BeZnS2 (space group P-4m2, #115), (001) biaxial strain, ε = -3%; PBE0; calculated Eg: 4.54 eV
Sc4CuRuAg4 (space group Cmmm); r²SCAN; bulk elastic modulus: 107 GPa
ordered AlP0.5As0.5 (space group P21/m, #11); PET-OMAD-S (machine-learned potential); V/N: 22.4 Å3/atom
Sn7C (space group P-43m, #215); DFT-LDA; density of states N(E) averaged over approximately EF ± 0.2 eV: 0.254 states/eV per atom
GeS (space group Pmn21); DFT-LDA (remark: doubtful; without LO-TO splitting); ω_max(Γ): 190 cm^-1
Pt2Cu5Ni (space group I4/mmm, #139), (100) biaxial strain, ε = +2%; r²SCAN; lowest ω_opt(Γ) (< 0 if imaginary): 56.24 cm^-1
CrSBr (space group Pmmn); HISS; magnetic moment: 1.00 Bohr magnetons per atom [expt.: saturation moment per atom = 0.9167 μB (orthorhombic layered van der Waals, single crystal, in a saturating field, magnetization)]
Ca3Zn3BiAs2H3 (space group R3, #146); PET-OMat-S (machine-learned potential); formation energy from the elements: -0.55 eV atom⁻¹
RbNaAsH (space group P3m1); DFT-LDA; V/N: 23.9 Å3/atom
TiNb2WN4 (space group Pmm2); r²SCAN; EPC constant λ: 0.178; average distance an electron travels between collisions at 300 K: 12.55 nm
Sc5Co4Cu (space group P4/mmm, #123); GGA-PBEsol; V/N: 14.9 Å3/atom
Ti2Co3NiAl6 (space group I4mm), at 3 GPa; OFR2; V/N: 12.6 Å3/atom
Cs2K2ZnP2 (space group R-3m, #166), +1.5% (11-20) biaxial strain, out-of-plane dimension fixed; r²SCAN; lowest ω_opt(Γ) (< 0 if imaginary): 39.32 cm^-1; relative permittivity εr (electronic contribution, averaged over directions): 4.445; long-wavelength index of refraction (isotropic average): 2.108
In5AlAs6 (space group P3m1, #156); HSE; V/N: 27.5 Å3/atom
RuAl5 (space group P-62m); GGA-PBEsol; calculated Eg: 0.00 eV
rock-salt aluminum nitride, (001) biaxial strain, ε = -2.4%; r²SCAN; lowest ω_opt(Γ) (< 0 if imaginary): 362.9 cm^-1; relative permittivity εr (electronic contribution, averaged over directions): 4.680; long-wavelength index of refraction (isotropic average): 2.163; birefringence (ne − no): 0.047 [expt.: unstrained AlN (P63mc): electronic permittivity = 4.6; unstrained AlN (wurtzite, P63mc): refractive index = 2.1 (at 555 nm, 300 K)]
NbPd2Zn3 (space group P4mm, #99); r²SCAN (remark: without LO-TO splitting); ω_max(Γ): 221 cm^-1
ordered Cs1.5Rb0.5AuAs (space group Pm, #6); PBEsol+D3(BJ); electron effective mass: 0.26 m₀
CaPb2WO6 (space group C2/m, #12); HSE; V/N: 14.2 Å3/atom
iron trigallide (FeGa3) (space group P42/mnm, #136); r²SCAN (remark: without LO-TO splitting); ω_max(Γ): 346 cm^-1 [expt.: highest zone-centre phonon = 331.8 cm⁻¹ (tetragonal, single crystal, 100 K, polarised micro-Raman)]
ordered Hf0.5Zr0.5Sb0.5P0.5 (space group R3m, #160); PET-OMat-S (machine-learned potential); V/N: 21.1 Å3/atom
Sc2RuPd (space group P4/mmm, #123); rMS-RPBEl; density of states N(E) averaged over approximately EF ± 0.2 eV: 0.290 states/eV per atom; Fermi velocity averaged over the Fermi surface: 5.151 10⁵ m/s
In2GeBi2 (space group C2/m, #12); r²SCAN (remark: doubtful); formation energy from the elements: 0.19 eV atom⁻¹
HfVS2Se2 (space group P2/m, #10); optB86b-vdW; magnetic moment: 0.18 Bohr magnetons per atom
Sc2HfCu (space group P4/mmm, #123), +1% [001] uniaxial strain, lateral dimensions fixed; r²SCAN; lowest ω_opt(Γ) (< 0 if imaginary): 101.3 cm^-1
AlLaCu (space group P4/nmm, #129); r²SCAN+SOC; V/N: 21.3 Å3/atom
ordered AlTe0.25Se0.25S0.5 (space group R3m, #160); PET-MAD-S 1.6+D3(BJ) (machine-learned potential); lowest ω_opt(Γ) (< 0 if imaginary): 22.41 cm^-1
Ru7Rh2 (space group P-31m); MACE-MPA-0 (machine-learned potential); V/N: 14.1 Å3/atom
Sn2ZrS2Se4 (space group P-3m1, #164); r²SCAN+rVV10; ρ: 5.182 g cm⁻³; mean distance to the closest neighbouring atom: 2.662 Å; a-axis lattice constant: 3.772 Å; unit cell dimension c: 18.42 Å; average distance from the Zr site to its 6 nearest neighbors: 2.588 Å
ordered Mg0.25Cd0.25Zn0.5S (space group I-42m, #121); vdW-DF2; hole effective mass (harmonic mean over directions): 0.420 m₀; highest phonon frequency at q = 0 for the cell used in the calculation: 346.9 cm^-1
PbCdSe2 (space group R3m, #160); rVV10 (remark: without LO-TO splitting); ω_max(Γ): 186 cm^-1
scandium dioxide (ScO2) (space group P-1, #2); PET-OMAD-S (machine-learned potential); V/N: 10.8 Å3/atom